Calculated properties

Within PBEsol, Al2GaN3 (Cmc21) is found to have a bulk elastic modulus of 197 GPa.
Within PBE, a neutral Nb vacancy (3-fold site) in Ta3Nb2VN6 (P3) (36-atom cell) is found to have a mean outward NN displacement Δr around the defect of 0.030 Å and a maximum atomic displacement in the host lattice of 0.036 Å.
Within r²SCAN+rVV10, the (010) HfTi2CN2 surface (No. 71) (8.8 Å film) is found to have a density of states N(E) averaged over approximately EF ± 0.2 eV of 0.307 states/eV per atom.
Sn2Au7Rb4 (No. 166) was studied in r²SCAN, where its density equals 8.202 g/cm³, its mean distance to the closest neighbouring atom equals 2.939 Å, its cell length a equals 6.858 Å, its unit cell dimension c equals 29.20 Å and its average distance from Rb to its 17 nearest neighbors equals 3.927 Å. In the lab, it shows a = 6.801, c = 29.09 Å (diffraction).
Within r²SCAN+SOC, a Zn substitutional on Al (ZnAl) in AlTaTiC (No. 164) (1 in 8) (remark: doubtful: it includes the strain energy of another functional's geometry) is found to have a substitution energy E_sub of 0.71 eV.
Within PBE+D3, InGaSeTe (P3m1) (remark: doubtful: the gap is so narrow that the bands may be inverted) is found to have a hole eff. mass (directional harmonic avg.) of 0.089 m0.
Within PBE+U, the (11-20) surface of O3-NaCoO2 (R-3m) (8.7 Å film) is found to have a CBM depth below vacuum of 2.66 eV.
Within GFN1-xTB (tight binding), the neutral Sn vacancy (VSn) in SnSi7 (No. 38) (32-atom cell) is found to have a theoretical energy gap between occupied and unoccupied states of 0.000 eV.